Calculated properties

Calculations on In₂CO [P3m1, #156] with PBE yield a volume of 17 Å³/atom.

Calculations on Be₃ZnSTeSe₂ [Cm, #8] with r2SCAN+D4 yield a theoretical band gap of 2.2 eV.

Calculations on V_Bi⁰ in BiSbO₄ [Cmmm, #65] (calculated in a cell of 24 atoms) with r²SCAN (remark: doubtful: the moment doesn't fit the electron count, so bands are partly filled on this k-mesh) yield a theoretical widest gap near the Fermi level of 1.249 eV and a theoretical gap between filled and empty levels of 0.000 eV.

With PBE, we obtain for P_Al⁰ (next to 4 P) in B₃Al₃P₅As [Pmm2, #25] (calculated in a cell of 24 atoms) a theoretical gap between filled and empty levels of 0.000 eV.

Calculations on Ge₃SnSi₂N₈ [Pm, #6] with LDA yield a theoretical band gap of 2.2 eV.

Calculations on the (010) face of Ag₂Ni₃Sn₂ [Cm, #8] (4.0 Å thin film) with PBEsol yield a surface energy of 1.2 J/m2.

In the lab, InTe (I4/mcm) shows a density of 6.29 g/cm³ (298 K). Calculations on InTe [C2/m, #12] with PBEsol yield a lattice constant a of 12.19 Å, a lattice constant b of 4.422 Å, a lattice constant c of 4.758 Å, a density of 6.671 g/cm³, a mean distance to the nearest neighbour of 2.852 Å and a β of the conventional cell of 109.8 °.

With HSE06@PBE, we obtain for the (100) face of Ga₂AlAsSb₂ [Imm2, #44] (4.3 Å thin film) an ionization energy of 5.3 eV.

Calculations on Al_Ge in HfGeO₄ [Cmmm, #65] (1/4 substitution) with AM05 yield a theoretical widest gap near the Fermi level of 1.883 eV and a theoretical gap between filled and empty levels of 0.000 eV.

When Pb2WO5 (C2/m) is measured, the optical gap is 3.9 eV (at an unstated temperature, by ultraviolet and visible reflectance, on a powder). With HSE06@PBE, we obtain for Pb₂WO₅ [C2/m, #12] a theoretical band gap of 4.2 eV.

In experiments on Sr2CuO2Br2 (I4/mmm), a = 3.991, c = 17.136 Å (diffraction). With PBE+D3(BJ), we obtain for Sr2CuO2Br2 [I4/mmm] a lattice constant a of 3.991 Å and a lattice constant c of 17.11 Å.

In experiments on SnO2 (P42/mnm), the ionisation energy is 7.9 eV. Calculations on the (110) face of rutile SnO₂ [P4₂/mnm, #136] (10.1 Å thin film) with HSE06@PBE yield an ionization energy of 8.6 eV.

Calculations on the (110) face of RuAl₂Co [Fm-3m, #225] (6.2 Å thin film) with PBE (remark: doubtful: it includes the strain energy of another functional's geometry) yield a surface energy of 2.3 J/m2.

Calculations on Ge_P in Al₅PAs₄ [R3m, #160] (1/4 substitution) with WC (remark: doubtful) yield a net spin moment of the cell of 0.486 μB and a largest spin moment on one atom of 0.143 μB.

When Te (P3121) is measured, the shear modulus is 16.7 GPa (polycrystal, 298 K). When Te (trigonal, P3121) is measured, the Young's modulus is 43 GPa. Calculations on Te [Pm-3m, #221] with SevenNet-l3i5 (machine-learned potential) yield a shear modulus (Hill average) of 7.10 GPa, a Young's modulus (Hill average) of 20.28 GPa, an elastic constant C11 of 73.74 GPa, an elastic constant C12 of 32.81 GPa and an elastic constant C44 of 2.83 GPa.

Calculations on a neutral Sn interstitial in SnMoS4 [P-6m2] (24-atom cell) with LDA (remark: doubtful) yield a net spin moment of the cell of 0.000 μB.

With PBE, we obtain for Ga2AsSb [Pmc21] an energy of formation of -0.2 eV/atom.

Calculations on NaLi₅ZnGa₂ [Cm, #8] with PBEsol yield an energy of formation of -0.1 eV/atom.

Measurements on bulk KLaTiO4 (P4/nmm) find a band gap of 4.09 eV (powder). Calculations on the (100) face of layered perovskite KLaTiO₄ (7.6 Å thin film) with HSE06 yield a theoretical smallest direct gap of 4.422 eV.

With PBEsol, we obtain for Ga2PN [P-4m2] a volume of 15 Å³/atom.

With PBE, we obtain for the (001) face of galena (PbS) [Fm-3m, #225] (9.0 Å thin film) a surface energy of 0.2 J/m2.

Calculations on Sr₂HfZrO₆ [I4/m, #87] with LDA yield a volume of 13 Å³/atom.

Calculations on Ta₂CSe [Imm2, #44] with PBEsol yield a lattice constant a of 3.088 Å, a lattice constant b of 3.223 Å, a lattice constant c of 11.39 Å, a density of 13.27 g/cm³, a mean distance to the nearest neighbour of 2.356 Å and a shortest distance between two atoms of 2.261 Å.

With PBEsol, we obtain for Cd₃ZnSe₄ [Cm, #8] a mean electron mass of 0.06 m_e.